Simulation summary

GGA-PBE predicts that ScAlO3 [C2/m] has an E$_{f}$ of -3.25 eV per atom.
GGA-PBEsol predicts that the TaNbC(11$\bar{2}$0) surface [P3m1, trigonal] (6.2 Å film) has a work function of 3.56 eV.
DFT-LDA gives a Cd$_{\mathrm{Ga}}$ center (site 2 of 3) in Ga$_{3}$AlN$_{4}$ [Pm, monoclinic] (1 in 12) (remark: doubtful) a total magnetization of the cell of 0.006 Bohr magnetons and a max. atomic spin moment m$_{s}$ of 0.001 Bohr magnetons.
r2SCAN+D3(BJ)-ATM gives S-MgCuAl$_{2}$ a N(E) within ~0.4 eV of E$_{F}$ of 0.245 states/eV per atom.
GGA-PBE predicts that PtTe2 [P-3m1] (remark: doubtful: it includes the strain energy of another functional's geometry) has an E$_{f}$ of -0.37 eV per atom. Experimentally, it has a formation enthalpy of -81 kJ/mol (powder, 298.15 K, calorimetry).
r2SCAN meta-GGA gives the SrAg$_{2}$(110) surface [Imma, orthorhombic] (10.1 Å film) (remark: doubtful: it includes the strain energy of another functional's geometry) a surface energy of 0.82 J m⁻².
GGA-PBEsol predicts that NaInTe$_{2}$ [I4/mcm, tetragonal] has an E$_{f}$ of -0.56 eV per atom.
MACE-MPA-0 (machine-learned potential) predicts that NaCu$_{4}$SO$_{3}$ [P3m1, trigonal] has a K$_{0}$ of 67 GPa.
PBEsol+D3(BJ) gives a Ge$_{\mathrm{N}}$ center in a sheet of BN (1 in 16) a total magnetization of the cell of 1 Bohr magnetons and a max. atomic spin moment m$_{s}$ of 0.191 Bohr magnetons.
GGA-PBE gives Se substituting for P in GaInP2 [C2/m] (1 in 18) an energy of substitution of -0.99 eV.
GGA-PBE gives Co substituting for Cu in CuTe2 [Pa-3] (1 in 8) a N(E) within ~0.4 eV of E$_{F}$ of 0.575 states/eV per atom.
r2SCAN meta-GGA gives a H$_{\mathrm{i}}^{×}$ center in Si$_{2}$SnGe [Pmm2, orthorhombic] (24-atom cell, from the pure elements) a ΔE$_{f}$ of 1.24 eV.
GGA-PBE predicts that a Hf$_{\mathrm{In}}^{×}$ center in Hf$_{2}$InC MAX phase (32-atom cell) has a N(E) within ~0.4 eV of E$_{F}$ of 0.415 states/eV per atom.
GGA-PBE gives As substituting for S (next to 3 Ti) in ZrTiS4 [P-3m1] (under +1% of biaxial strain in the (0001) plane, 6.25% As) a calculated occupied-unoccupied gap of 0.000 eV.
GGA-PBEsol predicts that the (110) surface of vacancy-ordered double perovskite Cs2PtBr6 [Fm-3m] (7.5 Å film) has an IP of 6.38 eV.
DFT-LDA predicts that CsKSnCl$_{6}$ [F$\bar{4}$3m, cubic] (remark: doubtful: it includes the strain energy of another functional's geometry) has an E$_{f}$ of -1.66 eV per atom.